In the lab, unstrained MgSe (zinc blende, F-43m) shows a band gap of 4.05 eV (300 K). We ran LDA on rock-salt MgSe (space group Fm-3m) (-2% uniaxial strain along [111]) and found that its calculated smallest direct gap is 2.468 eV.
When BiLi2Rb4Sb (space group Amm2, orthorhombic) (+1.5% uniaxial deformation along [001]) is calculated with GW (G0W0@r2SCAN), the calculated smallest direct gap is 1.542 eV.
We ran DD-RSH-CAM+SOC on Cd4PbSe5 (space group Imm2, orthorhombic) (applied [100]–[010] shear of +1.8%) and found that its calculated smallest direct gap is 2.401 eV.
We ran HSE06 on ZnZrO3 (zinc zirconate) (space group R-3, rhombohedral) (fixed ZnTiO3 cell) and found that its calculated smallest direct gap is 5.611 eV.
When BaBr2F2Pb (space group P4mm, tetragonal) is calculated with HSE06, the calculated smallest direct gap is 4.435 eV.
As measured, MgO3Zn2 (alloy, P63mc) has a band gap of 3.99 eV (film, optical transmission). When MgO3Zn2 (space group I-4m2, tetragonal) is calculated with LDA, the calculated smallest direct gap is 1.423 eV.
Experimentally, InSe (P-6m2) has a band gap of 1.31 eV (4 K, near-band-edge photoluminescence peak). When epsilon-InSe (space group P-6m2) is calculated with HSE06+D3(BJ), the calculated smallest direct gap is 1.165 eV.
When AcLuTe3 (space group Cmcm) is calculated with HSE06, the calculated smallest direct gap is 1.333 eV.
We ran HSE06 on Rb2PdTe2 (space group Immm) and found that its calculated smallest direct gap is 2.028 eV.
We ran HSE06 on Ac2Br2SSe (space group P-4m2, tetragonal) ((001)-plane biaxial strain: +0.5%) and found that its calculated smallest direct gap is 4.159 eV.
We ran revM06 on Tl2GeSeTe (space group P21/m) and found that its calculated smallest direct gap is 2.331 eV.
We ran HSE06 on ordered In1.5Ga0.5Se3 (space group R3, rhombohedral) (fixed In3GaS6 cell) and found that its calculated smallest direct gap is 1.355 eV.
We ran SCAN on Ba2AlTaO6 (barium aluminum tantalate) (space group Fm-3m, cubic) (+0.5% uniaxial deformation along [001]) and found that its calculated smallest direct gap is 4.015 eV.
We ran r2SCAN on ordered Mg0.4Cd0.4Zn0.2Te (space group R3m, rhombohedral) and found that its calculated smallest direct gap is 1.566 eV.
We ran ωB97X on Al2SrTe4 (space group I422, tetragonal) ((001)-plane biaxial strain: -1.5%) and found that its calculated smallest direct gap is 6.590 eV.
Experiment gives unstrained GaSe (R3m) a band gap of 2.1 eV (Photoluminescence). We ran HSE06+D3 on γ-gallium selenide (+1.6% uniaxial deformation along [11-20]) and found that its calculated smallest direct gap is 1.752 eV, its energy relative to the unstrained structure is 1.597 meV/atom and its uniaxial tensile stress (negative in compression) is 1.385 GPa.